Experiment gives In3Se4 (phase not stated) an optical gap of 0.55 eV (approximate, self-doped n-type). In3Se4 (R-3m) (-2.4% uniaxial deformation along [1-100]) was studied in HSE06+D3(BJ), where its theoretical band gap equals 0.00 eV. PtVTiS6 (Cm) (-3% biaxial strain parallel to (010), zero out-of-plane strain) was studied in r2SCAN+D3(BJ), where its theoretical band gap equals 0.00 eV. Sc5Sb (Cmmm) was studied in DFT (PBEsol), where its formation energy equals -0.35 eV/atom. Within DFT (PBEsol), Sn3Ag2 (P6_3/mmc) is found to have a bulk modulus of 70 GPa. Within PET-OMat-S (machine-learned potential), V7Ge (I4/mmm) is found to have a volume of 13.6 Å³/atom. Experimentally, CdSe (P63mc) has a volume of 28.05 Å³/atom (diffraction). hexagonal cadmium selenide was studied in rev-vdW-DF2, where its volume equals 29.1 Å³/atom. YLaLi2S4 (I-4m2) was studied in WC, where its formation energy equals -1.95 eV/atom. Mg4Hg3CdS2Se6 (Cm) (+2% uniaxial deformation along [010]) was studied in PET-MAD-S 1.6 (machine-learned potential), where its volume equals 27.2 Å³/atom. Rb6H4ClF (C2/m) (cell parameters taken from K6H4ClF) was studied in HSE06 hybrid DFT, where its theoretical band gap equals 4.43 eV. Within DFT (PBEsol), Zn4Ir3 (R-3m) is found to have a density of states within about 0.2 eV of the Fermi level of 0.678 states/eV per atom, a shear modulus (Hill average) of 47.66 GPa, a Young's modulus (Hill average) of 131.6 GPa, an elastic constant C11 of 281.3 GPa, an elastic constant C12 of 163.9 GPa and an elastic constant C13 of 126.6 GPa. Ga5Sb3As2 (C2) was studied in GLLB-SC, where its theoretical smallest direct gap equals 0.390 eV. Within PET-OMat-S+D3(BJ) (machine-learned potential), C7H4BrNS (P2_1) (at 4.5 GPa) is found to have a volume of 10.1 Å³/atom. GaZn3Ag4Ca2 (P-4m2) was studied in MACE-MPA-0 (machine-learned potential), where its shear modulus (Hill average) equals 10.08 GPa, its Young's modulus (Hill average) equals 28.28 GPa, its elastic constant C11 equals 50.48 GPa, its elastic constant C12 equals 44.60 GPa, its elastic constant C13 equals 47.85 GPa and its elastic constant C33 equals 69.66 GPa. Within r2SCAN meta-GGA, In4Pd3 (C2/m) is found to have a mean distance from the In site to its first shell of neighbours of 2.815 Å. Rh4Hf4Sb3As (P-43m) was studied in LAK, where its formation energy equals -0.98 eV/atom. Within DFT (PBEsol), NiMnSe2O8 (P-3m1) (remark: not the ground state) is found to have an elastic constant C44 of 18.45 GPa, a largest spin moment on one atom of 4.389 μB, a Poisson's ratio (Hill average) of 0.359, a longitudinal speed of sound in a polycrystal of 5.557 km/s, a transverse speed of sound in a polycrystal of 2.603 km/s and an elastic Debye temperature of 374.9 K. Within r2SCAN meta-GGA, SnZr2 (P6_3/mmc) is found to have a density of 7.546 g/cm³, a mean distance to the nearest neighbour of 2.944 Å, a lattice constant a of 5.059 Å, a lattice constant c of 5.979 Å and a mean distance from the Zr site to its first shell of neighbours of 3.191 Å. Al2Pd (Fm-3m) was studied in DFT-LDA, where its bulk modulus equals 126 GPa. Li3PtNb2 (Pmm2) was studied in DFT (PBEsol), where its density of states within about 0.2 eV of the Fermi level equals 0.586 states/eV per atom. Within vdW-DF3-opt1, Ta2NbGe2Si4 (Fmm2) is found to have a formation energy of -0.34 eV/atom. AuInSn (C2/m) was studied in PET-OMat-S (machine-learned potential), where its volume equals 25.7 Å³/atom. Within r2SCAN+D4, C4H8N10O8 (P-1) (at 2 GPa) (remark: doubtful) is found to have a mean electron effective mass of 4.22 m_e. Within r2SCAN+D3(BJ), C18H10Br2O2S2 (P21/c) is found to have a mean electron effective mass of 1.40 m_e. Within HSE06 hybrid DFT, AlNiLa (P-6m2) is found to have a density of states within about 0.2 eV of the Fermi level of 0.691 states/eV per atom and a mean Fermi velocity of 4.698 10⁵ m/s. C15 Cr2Nb (Fd-3m) was studied in TM, where its density of states within about 0.2 eV of the Fermi level equals 1.097 states/eV per atom. Within SG4, Bi3PtNi (P2_1/m) (-0.75% uniaxial deformation along [001]) is found to have a theoretical band gap of 0.00 eV. La2BaO4 (Fd-3m) was studied in r2SCAN meta-GGA, where its formation energy equals -3.48 eV/atom. Within WC, Ca2SnSiP4 (I-4) (on the lattice of Cd2SnSiP4) (remark: doubtful) is found to have a mean electron effective mass of 0.79 m_e. Within BEEF-vdW, Au2YbLiP2 (P-3m1) (remark: doubtful: differences from other cells or methods may come from unequal k-meshes, smearings or other settings) is found to have a density of states within about 0.2 eV of the Fermi level of 0.078 states/eV per atom. Ni3Pd3GeSi5 (P4mm) was studied in PET-OMat-S (machine-learned potential), where its volume equals 13.3 Å³/atom. Pb2TeSe6 (P-31m) was studied in DFT-LDA, where its density of states within about 0.2 eV of the Fermi level equals 0.584 states/eV per atom. C3H6S (P2_1/c) (at 1.5 GPa) was studied in rVV10 (remark: doubtful), where its lattice constant a equals 9.665 Å and its lattice constant b equals 3.872 Å.